Simulation summary

Formula, Symmetry, System, Theory, Cell volume per atom [Å3/atom], experiment
TiHfZr2, P4/mmm, -, PET-OMat-S (machine-learned potential), 21.5, -
ZnCd3Te4, P-4m2, -, Stillinger-Weber (force field), 32.5, -
Al3BP4, P-4m2, -, DFT (PBEsol), 18.0, -
BTe, R-3m, -, r2SCAN+D3(BJ), 20.7, -
CuV2ZrN, P4/mmm, -, r2SCAN+SOC, 13.4, -
cubic FeBaO3, -, -, HISS, 12.2, "FeBaO3 (R3m): volume = 13.08 Å³/atom (293 K, diffraction)"
LiBSe2, I-42d, under 3 GPa, r2SCAN meta-GGA, 17.0, -
Ga2Al2N3P, P3m1, +0.8% biaxial strain in the (0001) plane, DFT-LDA, 12.6, -